- La2LuAlO6 (C2/m), +1.6% uniaxial strain along [001]: PBE+D3 average volume per atom 12.9 Å³ per atom
- orthorhombic ordered In0.8Al0.2Sb (Imm2), P = 0.5 GPa: PET-OMAD-S (machine-learned potential) average volume per atom 33.0 Å³ per atom
- cubic Sn (Pm-3m): optB88-vdW average volume per atom 30.2 Å³ per atom [experiment: Sn (I41/amd): volume = 27.05 Å³/atom (diffraction)]
- rutile TiO2 (P42/mnm), ε_[001] = -1%, uniaxial: MACE-MPA-0 (machine-learned potential) average volume per atom 10.6 Å³ per atom [experiment: unstrained TiO2 (P42/mnm): volume = 10.40 Å³/atom (diffraction)]